First-principles data

Task: estimate the LDA result for MnFeCo (P3m1, No. 156).
Answer: density of states within about 0.2 eV of the Fermi level 1.431 states/eV per atom, mean Fermi velocity 2.852 10⁵ m/s and largest spin moment on one atom 0.000 μB

Q: What does optB88-vdW give for CaLaC12 (P4/mmm, No. 123)?
A: The density of states within about 0.4 eV of the Fermi level is 0.608 states/eV per atom.

Q: What does LDA give for Ti4NbN5 (R-3m, No. 166) ([0001] axis strained uniaxially by +3%)?
A: The lattice constant a is 2.948 Å, the lattice constant c is 37.78 Å, the density is 6.210 g/cm³, the mean distance to the nearest neighbour is 2.106 Å, the shortest distance from Ti to its first shell of neighbours is 2.089 Å and the longest distance from Ti to its first shell of neighbours is 2.105 Å.

Q: What does LAK give for TaRe (P4/nmm, No. 129)?
A: The formation energy is -0.27 eV/atom.

Task: estimate the GGA-PBE result for Cr6PSb5 (R32, No. 155).
Answer: magnetic moment 1.17 μB/atom

In the lab, unstrained MgCu2SiSe4 (Pmn21) shows a volume of 21.98 Å³/atom (293 K, diffraction).
Q: What does PET-OMat-S (machine-learned potential) give for wurtzite-stannite MgCu2SiSe4 ([100] axis strained uniaxially by -3%)?
A: The volume is 22.2 Å³/atom.

Q: What does GGA-PBE give for Ru2Si (P63/mmc, No. 194) (in the unit cell of Ni2Si)?
A: The mean distance to the nearest neighbour is 2.339 Å and the mean distance from the Ru site to its first shell of neighbours is 2.530 Å.

Q: What does mBJ give for ordered Mg0.25Zn0.75S0.75Se0.25 (R3m, No. 160) ([1-100] axis strained uniaxially by +1.5%)?
A: The electron effective mass is 0.27 m_e.

Experiment gives NiFe (P4/mmm) a = 2.533, c = 3.582 Å (tetrataenite, X-ray diffraction). Experiment gives NiFe (tetrataenite, P4/mmm) a density of 8.275 g/cm³ (calculated from cell).
Task: estimate the GGA-PBEsol result for L10 NiFe (P4/mmm, No. 123) (relaxed from Cmmm).
Answer: density 8.848 g/cm³, mean distance to the nearest neighbour 2.466 Å, lattice constant a 2.466 Å, lattice constant c 3.534 Å and shortest distance from Ni to another atom 2.466 Å

Task: estimate the GGA-PBEsol result for RhAl (Pm-3m) (on the lattice of RhIn).
Answer: elastic constant C44 46.95 GPa, Poisson's ratio (Hill average) 0.246, longitudinal speed of sound in a polycrystal 4.267 km/s, transverse speed of sound in a polycrystal 2.477 km/s and elastic Debye temperature 323.2 K

Q: What does SevenNet-l3i5+D3(BJ) (machine-learned potential) give for Mg3Zn2O5 (R-3m)?
A: The volume is 9.6 Å³/atom.

Q: What does r²SCAN give for a 2D sheet of ZrTiSnSe6?
A: The electron affinity is 5.49 eV.